Ti5NbC2N4 (space group Amm2); PBEsol; formation energy -1.02 eV per atom
SrPd4Ag (space group F-43m); r2SCAN+SOC; formation energy -0.34 eV per atom
La2InGa (space group P4/mmm); PET-MAD-S 1.6 (machine-learned potential); formation energy -0.61 eV per atom
K2ZrRuO6 (space group Amm2); r²SCAN; formation energy -2.02 eV per atom
CuAlO2 (space group I-42d); r2SCAN+D3(BJ)-ATM; formation energy -2.09 eV per atom
LiPbSb (space group F-43m); HSE06; formation energy -0.22 eV per atom
Ti4PtAg (space group Cmmm); PBEsol; formation energy -0.37 eV per atom
Heusler Co2FeIn; SevenNet-0 (machine-learned potential); formation energy 0.04 eV per atom
PNO (space group P-4); RPA@r2SCAN; formation energy -1.05 eV per atom [experiment: PNO (alloy, I-42d): formation enthalpy = -371.7 kJ/mol, or -1.284 eV/atom (298 K, high-temperature solution calorimetry in sodium molybdate melt)]
Au2NaAg5 (space group Cmmm); r²SCAN; formation energy -0.09 eV per atom
NbV2CN2 (space group Amm2); optB86b-vdW (remark: doubtful: it includes the strain energy of another functional's geometry); formation energy -0.96 eV per atom
RbLi2BiBr3Cl3 (space group P1); PBEsol; formation energy -1.51 eV per atom
CaSc2ZrO6 (space group R-3); SevenNet-0 (machine-learned potential); formation energy -3.37 eV per atom
Ba3Cd2Sb4 (space group C2/m); PET-OMat-S (machine-learned potential); formation energy -0.77 eV per atom
La3Y2Si2O12 (space group C2/m); WC (remark: doubtful: it includes the strain energy of another functional's geometry); formation energy -3.28 eV per atom
CaMg2Se3 (space group Immm); SCAN+rVV10; formation energy -1.69 eV per atom
Cu2HgTiSe4 (space group I-42m); r²SCAN; formation energy -0.58 eV per atom
Hg2MnZnS2Se2 (space group Cm); HSE06 (remark: not the ground state); formation energy -0.64 eV per atom
InGa2N2As (space group Imm2); PET-OMAD-S (machine-learned potential); formation energy -0.20 eV per atom
CdSiN2 (space group I-4m2); HSE06; formation energy 0.55 eV per atom
Mg5HgSe4Te2 (space group P3m1); r2SCAN+rVV10; formation energy -1.10 eV per atom
MgSiS3 (space group R-3); PET-OMat-S+D3(BJ) (machine-learned potential); formation energy -0.98 eV per atom
BaPdZn3 (space group I4mm); r2SCAN-L; formation energy -0.38 eV per atom
PdTeO4 (space group C2/c); PBEsol; formation energy -0.65 eV per atom
CsKNa2Se2 (space group P4mm); PBEsol+D3 (remark: doubtful: it includes the strain energy of another functional's geometry); formation energy -1.25 eV per atom
SrMg4O5 (space group C2/m); MACE-MPA-0 (machine-learned potential); formation energy -2.71 eV per atom
Zr3Ir2CuAl3 (space group P-62m); PET-MAD-S 1.6 (machine-learned potential); formation energy -0.83 eV per atom
YCuGa5 (space group P4/mmm); r2SCAN-L; formation energy -0.30 eV per atom
Al2PSb (space group Pmc2_1); PBEsol+D3(BJ); formation energy -0.23 eV per atom
ZrIrCuAl (space group F-43m); LDA; formation energy -0.65 eV per atom
Si2Te3S (space group Cm); PET-OMat-S+D3(BJ) (machine-learned potential); formation energy -0.14 eV per atom
Sr5CaSn2O2 (space group I4/mmm); PBEsol; formation energy -1.60 eV per atom